Calculated properties

CaPb2Se3 (I4/mmm), on the lattice of CaPb2S3 by DFT-PBEsol => theoretical smallest direct gap 0.572 eV
Sc3SnO (Pm-3m) by DFT-r2SCAN => volume 17.4 Å³/atom
Mg5TeSe4 (Immm), -1% biaxial strain in the (100) plane by DFT-PBEsol => theoretical smallest direct gap 0.960 eV
Ag2MnTeO6 (R3) by DFT-r2SCAN => largest spin moment on one atom 2.852 μB, median energy of the optical transitions 4.766 eV
2H-NbTe2 by rVV10 => volume 28.4 Å³/atom; vs experiment: NbTe2 (C2/m): volume = 26.20 Å³/atom (diffraction)
Ba2BiPO6 (Fm-3m) by DFT-HSE06 => volume 13.4 Å³/atom
orthorhombic BaSi2 by DFT-HSE06 => theoretical band gap 1.36 eV; vs experiment: band gap = 1.3 eV
ZrSn5Ga2O2 (Amm2) by DFT-PBEsol => volume 20.1 Å³/atom